Computed values

Q: What does mBEEF give for HgMg$_3$Se$_2$Te$_2$ (Cmm2, orthorhombic)?
A: The formation energy is -0.96 eV per atom.

Task: estimate the r²SCAN-L result for As$_4$Ca$_4$CsKRb$_2$ (I4mm, tetragonal) (remark: doubtful: it includes the strain energy of another functional's geometry).
Answer: formation energy -0.99 eV per atom

Task: estimate the LDA result for Mg3Ni2In2 (R-3m) (remark: doubtful: it includes the strain energy of another functional's geometry).
Answer: formation energy -0.14 eV per atom

Task: estimate the SevenNet-l3i5 (machine-learned potential) result for Cu4Sn3Bi (Pmm2).
Answer: formation energy 0.02 eV per atom

Task: estimate the HSE06 result for AlGa$_4$N$_2$P$_3$ (R3m, rhombohedral) (remark: doubtful: it includes the strain energy of another functional's geometry).
Answer: formation energy -0.33 eV per atom

Q: What does r²SCAN+rVV10 give for HfO$_6$SiSn$_2$ (R3, rhombohedral)?
A: The formation energy is -2.49 eV per atom.

Q: What does TM give for Co5Cu2Al7 (P4/mmm) (remark: doubtful: it includes the strain energy of another functional's geometry)?
A: The formation energy is -0.50 eV per atom.

Task: estimate the HSE06 result for Ru$_3$Ir$_8$ intermetallic (C2/m, monoclinic) (remark: doubtful: it includes the strain energy of another functional's geometry).
Answer: formation energy -0.03 eV per atom

Task: estimate the LAK result for Sc$_2$Pd$_2$Pb intermetallic (P4/mbm, tetragonal) (remark: doubtful: it includes the strain energy of another functional's geometry).
Answer: formation energy -0.65 eV per atom

Task: estimate the HSE06 result for Pd$_2$Se$_6$Te (P$\bar{3}$1m, trigonal) (remark: doubtful: it includes the strain energy of another functional's geometry).
Answer: formation energy -0.13 eV per atom

Q: What does PET-OMAD-S+D3(BJ) (machine-learned potential) give for NbRb$_3$Se$_3$Te (Cmc2$_1$, orthorhombic)?
A: The formation energy is -0.95 eV per atom.

Q: What does r²SCAN give for In$_5$NP$_2$Sb$_2$ (R3m, rhombohedral)?
A: The formation energy is -0.05 eV per atom.

Q: What does MACE-MPA-0 (machine-learned potential) give for BaSrAg$_8$Zn$_2$ intermetallic (P$\bar{6}$m2, hexagonal)?
A: The formation energy is -0.19 eV per atom.

Task: estimate the PBEsol result for Ru4PdSi5 (P4/mmm).
Answer: formation energy -0.63 eV per atom

Q: What does optB86b-vdW give for an isolated sheet of NbS$_3$Te$_3$W$_2$ (Cm, monoclinic) (layer count 1) (remark: doubtful: it includes the strain energy of another functional's geometry)?
A: The formation energy is -0.51 eV per atom.

Q: What does r²SCAN give for La3CrAlS7 (P63)?
A: The formation energy is -2.05 eV per atom.

Task: estimate the PBEsol result for FeRhCo2 (I-4m2).
Answer: formation energy 0.06 eV per atom

Task: estimate the PBEsol result for Cd3 S1 Se1 Te4 Zn3 (Cm, #8).
Answer: formation energy -0.44 eV per atom

Task: estimate the PBEsol result for hafnium zirconium titanium oxide (HfZr$_2$TiO$_8$) (Imm2, orthorhombic).
Answer: formation energy -3.42 eV per atom

Task: estimate the r²SCAN+D3(BJ)-ATM result for Hf$_4$PdCu intermetallic (P4/mmm, tetragonal).
Answer: formation energy -0.33 eV per atom

Q: What does vdW-DF give for a sheet of Co2NiTe6 (P-31m) (1 layer) (remark: doubtful: it includes the strain energy of another functional's geometry)?
A: The formation energy is 0.15 eV per atom.

Q: What does LDA give for AlAsSZn (R3m, rhombohedral) (remark: doubtful: it includes the strain energy of another functional's geometry)?
A: The formation energy is -0.66 eV per atom.

Task: estimate the r²SCAN+rVV10 result for SrMgLaIn intermetallic (F$\bar{4}$3m, cubic).
Answer: formation energy -0.36 eV per atom

Task: estimate the BEEF-vdW result for ClO$_3$ScSr$_2$ (P4/nmm, tetragonal) (remark: doubtful: it includes the strain energy of another functional's geometry).
Answer: formation energy -3.14 eV per atom

Task: estimate the mBEEF result for InSnSb (R3m) (remark: doubtful: it includes the strain energy of another functional's geometry).
Answer: formation energy 0.01 eV per atom

Task: estimate the r²SCAN+SOC result for ZrIr2Si (Cmcm).
Answer: formation energy -1.00 eV per atom

Task: estimate the MS-PBEl result for ZrTe2 (R-3m) (remark: doubtful: it includes the strain energy of another functional's geometry).
Answer: formation energy -0.91 eV per atom
In the lab, ZrTe2 (P-3m1) shows a formation enthalpy of -294.1 kJ/mol (powder, 298.15 K, fluorine combustion calorimetry).

Task: estimate the LDA result for AsB$_2$InP$_2$ (P3m1, trigonal) (remark: doubtful: it includes the strain energy of another functional's geometry).
Answer: formation energy 0.12 eV per atom

Task: estimate the N12 result for palladium platinum nickel silicide (PdPtNi$_2$Si$_2$) (P2$_1$/m, monoclinic) (remark: doubtful: it includes the strain energy of another functional's geometry).
Answer: formation energy -0.82 eV per atom

Task: estimate the r²SCAN result for MgHf2In3 (P4/mmm).
Answer: formation energy -0.19 eV per atom

Task: estimate the PET-OMat-S (machine-learned potential) result for AuIn$_6$La$_6$NiPt$_4$ (P$\bar{6}$2m, hexagonal).
Answer: formation energy -0.89 eV per atom

Q: What does r²SCAN+rVV10+SOC give for In2Ga3PSb4 (R3m) (remark: doubtful: it includes the strain energy of another functional's geometry)?
A: The formation energy is -0.17 eV per atom.